## NaAuPbTe2 [P-1], substitutional strontium impurity at the lead site (Sr_{Pb}), 1-in-6 replacement
r2SCAN results
lattice constant a: 4.990 Å
lattice constant b: 7.932 Å
lattice constant c: 8.383 Å
mean distance from the doped site to its 6 nearest neighbours: 3.354 Å
change in volume per atom: 0.412 %

## BaLaTi2O5 [P4/mmm], K substituting for Ba, 1 in 4
r2SCAN results
lattice constant a: 3.971 Å
lattice constant c: 7.654 Å
mean distance from the doped site to its 12 nearest neighbours: 2.902 Å
change in volume per atom: -0.703 %

## Ti2Sn [P63/mmc], substitutional silicon impurity at the tin site (Si_{Sn}), 1-in-12 replacement
r2SCAN results
lattice constant a: 4.707 Å
lattice constant c: 5.596 Å
mean distance from the doped site to its 11 nearest neighbours: 2.830 Å
change in volume per atom: -1.383 %

## MgY2O4 [Imma], Zr substituting for Y (6-fold site), 1 in 8
PBEsol results
lattice constant a: 6.498 Å
lattice constant b: 6.572 Å
lattice constant c: 8.952 Å
mean distance from the doped site to its 6 nearest neighbours: 2.133 Å
change in volume per atom: -1.213 %

## ordered Sn0.1875Ge0.75Si0.0625 [P3m1]
r2SCAN results
lattice constant a: 4.115 Å
lattice constant c: 27.10 Å

## ordered In0.2Al0.8P0.2Sb0.8 [I-4]
r2SCAN results
lattice constant a: 9.631 Å
lattice constant c: 6.102 Å
density: 4.347 g/cm³
mean distance to the nearest neighbour: 2.554 Å
shortest distance between two atoms: 2.415 Å

## Mg4IrRhSn2 [P-6m2], substitutional cobalt impurity at the rhodium site (Co_{Rh}), 1-in-4 replacement
r2SCAN results
lattice constant a: 4.523 Å
lattice constant c: 8.597 Å
mean distance from the doped site to its 11 nearest neighbours: 2.844 Å
change in volume per atom: -0.677 %

## ordered KMgAs0.5Sb0.5 [P4mm]
HSE06 results
lattice constant a: 4.682 Å
lattice constant c: 8.062 Å
density: 3.040 g/cm³
mean distance to the nearest neighbour: 3.043 Å
mean distance from Sb to its 4 nearest neighbours: 2.883 Å

## ordered In0.125Ga0.625Al0.25N [C222], substitutional oxygen impurity at the nitrogen site (O_{N}) (next to 1 Al, 2 Ga and 1 In), 1-in-16 replacement
r2SCAN results
lattice constant a: 9.069 Å
lattice constant b: 9.087 Å
lattice constant c: 4.545 Å
mean distance from the doped site to its 4 nearest neighbours: 2.038 Å
change in volume per atom: 0.943 %

## SrH4N2 [Fddd], Sc substituting for Sr, 1 in 4
r2SCAN results
lattice constant a: 7.346 Å
lattice constant b: 7.538 Å
lattice constant c: 11.10 Å
mean distance from the doped site to its 14 nearest neighbours: 2.521 Å
change in volume per atom: -6.540 %

## SmRh6Ge4 [P-6m2]
PBEsol results
lattice constant a: 7.137 Å
lattice constant c: 3.818 Å
lab value: a = 7.143, c = 3.826 Å (X-ray diffraction)

## Cu2MnSiS4 [Pmn21]
r2SCAN results
lattice constant a: 7.492 Å
lattice constant b: 6.377 Å
lattice constant c: 6.161 Å
lab value: a = 7.536, b = 6.442, c = 6.187 Å (295 K, powder XRD, on the paper's own axes)

## ordered In0.125Ga0.375Al0.5N [P1]
r2SCAN results
lattice constant a: 3.185 Å
lattice constant b: 5.530 Å
lattice constant c: 10.83 Å

## HfZrTiS6 [P3m1], substitutional phosphorus impurity at the sulfur site (P_{S}) (site 1 of 6), 1-in-24 replacement
r²SCAN+D3(BJ) results
lattice constant a: 3.579 Å
lattice constant c: 17.21 Å
mean distance from the doped site to its 3 nearest neighbours: 2.566 Å
change in volume per atom: -1.103 %

## LiGaSi2O6 clinopyroxene [C2/c], substitutional antimony impurity at the silicon site (Sb_{Si}), 1-in-8 replacement
HSE06 results
lattice constant a: 9.698 Å
lattice constant b: 8.819 Å
lattice constant c: 5.304 Å
mean distance from the doped site to its 4 nearest neighbours: 1.956 Å
change in volume per atom: 3.598 %

## Ru2Ni3Al5 [Cmmm]
r2SCAN results
lattice constant a: 4.058 Å
lattice constant b: 20.33 Å
lattice constant c: 3.008 Å
density: 6.869 g/cm³
mean distance to the nearest neighbour: 2.488 Å
shortest distance between two atoms: 2.462 Å